{"compound": "orthorhombic CaLiSiB7", "space_group": "Pmc21", "method": "r2SCAN meta-GGA", "elastic shear modulus [GPa]": 68, "elastic modulus (E) [GPa]": 173}
{"compound": "Fe3GeTe2", "space_group": "P63/mmc", "method": "DFT (PBE)", "atomic volume [Å^3/atom]": 20}
{"compound": "orthorhombic GeS2", "space_group": "Fdd2", "method": "HSEsol", "atomic volume [Å^3/atom]": 27, "experimental value": "volume = 24.82 Å³/atom (diffraction)"}
{"compound": "orthorhombic AuTlTe", "space_group": "Pmma", "method": "r²SCAN+rVV10", "formation energy per atom [eV atom⁻¹]": -0.2}
{"compound": "tetragonal BeCu2I4", "space_group": "I-4", "method": "r²SCAN+rVV10", "formation energy per atom [eV atom⁻¹]": -0.4}
{"compound": "B20 OsSi", "method": "HSE06 hybrid DFT", "calculated minimum direct band gap [eV]": 1.19, "experimental value": "band gap = 0.34 eV (direct)"}
{"compound": "Cs2PdI5Br", "space_group": "Fmm2", "method": "r2SCAN meta-GGA", "atomic volume [Å^3/atom]": 41}
{"compound": "monoclinic CrMn4O8", "space_group": "Cm", "method": "r²SCAN+U", "net spin moment [μ_B/atom]": 0.0}
{"compound": "rhombohedral AlMn3RbO8", "space_group": "R-3m", "method": "r²SCAN+rVV10", "remark": "the magnetic order is undecided", "maximum local magnetic moment [μB]": 2.55, "μ0M [T]": 0.56, "magnetic energy difference ΔE = E_other − EFM (lowest-energy other order) [meV per magnetic atom]": 0.0}
{"compound": "hexagonal CuCs2H3", "space_group": "P63/mmc", "method": "HSEsol", "net spin moment [μ_B/atom]": 0.0}
{"compound": "orthorhombic RbSi3As3", "space_group": "Cmc21", "system": "without spin polarization", "method": "r2SCAN meta-GGA", "density [g/cm^3]": 3.46, "energy of cohesion [eV atom⁻¹]": 3.65}
{"compound": "RbLiZnBr4", "space_group": "I-4", "method": "r2SCAN meta-GGA", "formation energy per atom [eV atom⁻¹]": -1.5}